DFT results

Formula	Space group	Case	Theory	Remark	Result	experimental value
Hf3PdNi2Al3	P-62m, No. 189	-	HSE06 hybrid DFT	doubtful: it includes the strain energy of another functional's geometry	enthalpy of formation -0.72 eV atom⁻¹	-
thorium nitride chloride (ThNCl)	P4/nmm, No. 129	I substituting for Cl, 1-in-16 replacement	HSE06 hybrid DFT	-	calculated widest band gap in the vicinity of the Fermi level 3.709 eV; calculated electronic gap between occupied and empty levels 3.709 eV	undoped ThNCl (P4/nmm): band gap 3.79 eV (UV-vis diffuse reflectance)
KTlCl4 (101) surface	I41/a, No. 88	12.6 Å thin film	DFT-LDA	-	electron affinity χ 4.85 eV	-
CaBi	P63/mmc	(10-10) surface, 4.2 Å film	r2SCAN meta-GGA	doubtful	electron work function 2.76 eV	-
Ta3W	P4/mmm, No. 123	neutral Ta vacancy defect (next to 4 Ta and 4 W), calculated in a cell of 32 atoms	GGA-PBEsol	doubtful: the average over energy may be far from the value at the Fermi level itself, and can even change the other way	near-Fermi-level density of states (DOS, window half-width ≈ 0.4 eV) 1.003 states/eV per atom	-
Pd2Au2AgCu2	C2/m	(001) surface, 11.8 Å film	HSE06 hybrid DFT	-	electron work function 4.66 eV	-
Pt2CuZn	P4/mmm	neutral Pt vacancy, 32-atom cell, from the pure elements	OFR2	doubtful: it includes the strain energy of another functional's geometry	ΔEf 1.64 eV	-
CdZn2Te3 (010) surface	Imm2, No. 44	19.7 Å thin film	r2SCAN meta-GGA	-	γ_surf 0.30 J m-2	-
magnesium acetylide (MgC2)	-	film with its surfaces parallel to the (110) planes, ≈14-Å-thick layer	TASK	-	electron affinity χ 3.51 eV	-
PtCu3	Pm-3m	Lu substituting for Pt, 1 in 8	r2SCAN+SOC	-	substitution energy 0.39 eV	-
RuRh2 (001) surface	I4/mmm, No. 139	5.7 Å thin film	HISS	doubtful: it includes the strain energy of another functional's geometry	γ_surf 2.56 J m-2	-
Y3ScAl4	P4/mmm, No. 123	Zn substituting for Al (8-fold site), 1-in-16 replacement	GGA-PBEsol	-	substitution energy 0.03 eV	-
BaAu2InSn	P4/nmm, No. 129	-	r2SCAN meta-GGA	-	lattice constant a 4.980 Å; cell parameter along the c axis 10.72 Å; volumetric mass density 9.554 g/cm3; ⟨dNN⟩ 2.955 Å; minimum distance between any two atoms 2.759 Å	-
ceria (CeO2)	Fm-3m	(111) surface, 6.2 Å film	TASK	-	electron affinity χ 3.90 eV	CeO2 (Fm-3m): electron affinity 4 eV (from conduction band minimum versus vacuum)
UCuBi2 (100) surface	P4/nmm, No. 129	6.8 Å thin film	HISS	not the ground state	near-Fermi-level density of states (DOS, window half-width ≈ 0.2 eV) 0.265 states/eV per atom; spin polarisation in the vicinity of the Fermi level -0.80 %; maximum spin magnetic moment on a single atom 2.702 μ_B	-
Mo2Cr3Fe	R-3m	neutral Cr vacancy, 24-atom cell, from the pure elements	GGA-PBEsol	-	ΔEf 1.96 eV	-